Calculated properties

Within HSE06 hybrid DFT, ZrPtSi2 (space group R-3m) is found to have a theoretical band gap of 0.00 eV.
Within HSE06 hybrid DFT, La₂Br₄ICl (space group Amm2) ([010], [100] shear strain component = +1.2%) is found to have a theoretical band gap of 3.42 eV.
Within WC, CaCl₄ (space group P-1) (at the lattice parameters of SrCl₄) is found to have a theoretical band gap of 2.62 eV.
Within HSE06 hybrid DFT, Ag2TlGaO4 (space group P-3m1) (remark: doubtful) is found to have a theoretical band gap of 0.83 eV.
Within HSE06 hybrid DFT, Ag2Cu (space group I4/mcm) is found to have a theoretical band gap of 0.00 eV.
Within HSE06 hybrid DFT, ZnHgSe₂ (space group Pmc2₁) is found to have a theoretical band gap of 0.91 eV.
Within HSE06 hybrid DFT, Cd₃BAsO₃ (space group P6₃/mmc) is found to have a theoretical band gap of 0.00 eV.
AuMgCuZn (space group F-43m) (on the lattice of AuAgCuZn) was studied in HSE06 hybrid DFT, where its theoretical band gap equals 0.00 eV.
AlRuMo₆C₄ (space group P-6m2) was studied in HSE06 hybrid DFT, where its theoretical band gap equals 0.00 eV.
Zn₃Ir₂ (space group P-3m1) was studied in BEEF-vdW, where its theoretical band gap equals 0.00 eV.
HgSrBaAs₂ (space group Cmc2₁) (at the lattice parameters of BaSrHgP₂) was studied in r2SCAN meta-GGA, where its theoretical band gap equals 0.50 eV.
Al₄Ga₂N₅P (space group P3m1) was studied in HSE06 hybrid DFT, where its theoretical band gap equals 0.00 eV.
LaAuAl (space group P-62m) (on the lattice of LaNiAl) was studied in MN12-L, where its theoretical band gap equals 0.00 eV.
GaBrI₂ (space group P-1) was studied in MS-PBEl, where its theoretical band gap equals 2.62 eV.
open-framework Si (Si24) (space group Cmcm) (+0.5% isotropic strain within the (010) plane) was studied in DD-r2SCANH, where its theoretical band gap equals 1.08 eV. In experiments on unstrained Si (Si24, Cmcm), the band gap is 1.35 eV (quasi-direct).
Within PBEsol+DMFT, VWS2Se2 (space group Cm) is found to have a theoretical band gap of 0.00 eV.
half-Heusler RuTaSb (under uniaxial strain of +2.4% in the [001] direction) was studied in HSE06 hybrid DFT, where its theoretical band gap equals 1.22 eV.
Within HSE12, AlBN₂ (space group Cm) (-0.5% isotropic strain within the (010) plane) is found to have a theoretical band gap of 4.06 eV.
In₂BaSb (space group P4mm) was studied in AM05, where its theoretical band gap equals 0.00 eV.
Within HSE06 hybrid DFT, Sr₂SbBr (space group R-3m) is found to have a theoretical band gap of 1.59 eV.
TaInS2 (space group P-6m2) (+1.2% uniaxial strain along [0001]) was studied in HSE06 hybrid DFT, where its theoretical band gap equals 0.00 eV.
Al₄V₂Hf (space group I4/mmm) was studied in HSE03+SOC, where its theoretical band gap equals 0.00 eV.
B₅Bi₂As₂Sb (space group R3m) (+1% isotropic strain within the (0001) plane) was studied in HSE06 hybrid DFT, where its theoretical band gap equals 0.96 eV.
CaHfNi2 (space group P4/mmm) was studied in HSE06 hybrid DFT, where its theoretical band gap equals 0.00 eV.
KScTe₂ (space group P-3m1) (at the lattice parameters of ScAgTe₂) was studied in GW (G0W0@r2SCAN), where its theoretical band gap equals 1.76 eV.
ZnSiAs2 (space group R3m) was studied in HSE12, where its theoretical band gap equals 0.00 eV. Experiment gives ZnSiAs2 (I-42d) a band gap of 1.74 eV (experimental pseudodirect gap quoted from Landolt-Börnstein).
Within PBEsol+U, NdCd₃ (space group Fm-3m) (remark: not the ground state) is found to have a theoretical band gap of 0.00 eV.
Within DFT (PBEsol), Pd₅Co (space group P-62m) (+2.25% isotropic strain within the (10-10) plane) is found to have a theoretical band gap of 0.00 eV.
Within HSE03+SOC, AgLi₂SO₄F (space group P-42m) is found to have a theoretical band gap of 3.59 eV.
Si₂CGe (space group P-4m2) (at 7.5 gigapascals) was studied in vdW-DF-cx, where its theoretical band gap equals 0.00 eV.
Sn₂Si₇C (space group R3m) (+0.75% isotropic strain within the (0001) plane) was studied in HSE06 hybrid DFT, where its theoretical band gap equals 0.00 eV.
Within DD-PBE0, BeZn3S2Se2 (space group Amm2) is found to have a theoretical band gap of 3.31 eV.